{"formula": "Na-Ag-Bi compound Na2AgBi", "sg": "Cmcm, #63", "xc": "DFT-r2SCAN", "electronic band gap at the r2SCAN level without SOC [eV]": 0.72}
{"formula": "cinnabar-type mercury(II) selenide", "xc": "DFT-r2SCAN", "electronic band gap at the r2SCAN level without SOC [eV]": 1.05, "experiment": "HgSe (F-43m): band gap 0.0 eV (zero-gap material)"}
{"formula": "C7H9N", "sg": "C2/c", "xc": "DFT-r2SCAN", "electronic band gap at the r2SCAN level without SOC [eV]": 3.87}
{"formula": "Cd1 Ge1 Se4 Sr1", "sg": "Ama2, #40", "xc": "DFT-r2SCAN", "electronic band gap at the r2SCAN level without SOC [eV]": 1.82, "experiment": "band gap 1.9 eV (orthorhombic)"}
{"formula": "RbAcS2", "sg": "R-3m", "xc": "DFT-r2SCAN", "electronic band gap at the r2SCAN level without SOC [eV]": 3.21}
{"formula": "osmium trioxide difluoride", "sg": "P21/c, #14", "xc": "DFT-r2SCAN", "electronic band gap at the r2SCAN level without SOC [eV]": 2.76}
{"formula": "MoO3", "sg": "P4/nmm", "xc": "DFT-r2SCAN", "electronic band gap at the r2SCAN level without SOC [eV]": 0.12, "experiment": "MoO3 (orthorhombic alpha-MoO3, Pnma): band gap 3.2 eV"}
{"formula": "RbYP4O12", "sg": "P21/c", "xc": "DFT-r2SCAN", "electronic band gap at the r2SCAN level without SOC [eV]": 6.44}
{"formula": "potassium actinium bismuth sulfide K3AcBi2S6", "sg": "C2/m, #12", "xc": "DFT-r2SCAN", "electronic band gap at the r2SCAN level without SOC [eV]": 2.75}
{"formula": "tavorite-type lithium titanium oxyphosphate", "xc": "DFT-r2SCAN", "electronic band gap at the r2SCAN level without SOC [eV]": 3.64}
{"formula": "Cs-Rb-Ga compound CsRbGa3", "sg": "I4/mmm, #139", "xc": "DFT-r2SCAN", "electronic band gap at the r2SCAN level without SOC [eV]": 0.12}
{"formula": "ilmenite-type TiSnO3", "xc": "DFT-r2SCAN", "electronic band gap at the r2SCAN level without SOC [eV]": 1.25, "experiment": "band gap 1.82 eV (powder, diffuse reflectance)"}
{"formula": "Ca1 Ge1 P2", "sg": "I-42d, #122", "xc": "DFT-r2SCAN", "electronic band gap at the r2SCAN level without SOC [eV]": 1.10}
{"formula": "C12H12AgN3O3S", "sg": "P-1, #2", "xc": "DFT-r2SCAN", "electronic band gap at the r2SCAN level without SOC [eV]": 2.98}
{"formula": "C11H18O3", "sg": "P21, #4", "xc": "DFT-r2SCAN", "electronic band gap at the r2SCAN level without SOC [eV]": 4.68}
{"formula": "C6H13Cl2NO", "sg": "P-1, #2", "xc": "DFT-r2SCAN", "electronic band gap at the r2SCAN level without SOC [eV]": 5.31}